DFT results

We ran HSE06@PBE on In3GaP4 [Amm2] (+0.75% biaxial strain in the (001) plane) and found that its theoretical energy band gap is 1.29 eV. Experiment gives In0.75Ga0.25P (P63mc) a band gap of 1.6 eV (nanostructure, 10 K, photoluminescence assigned to band-to-band emission).

We ran PBE+D3 on Al₈Se₅S₃ [Pm, monoclinic] (+1.6% biaxial strain in the (001) plane) and found that its harmonic average of the effective mass of holes over crystal directions is 0.461 mₑ.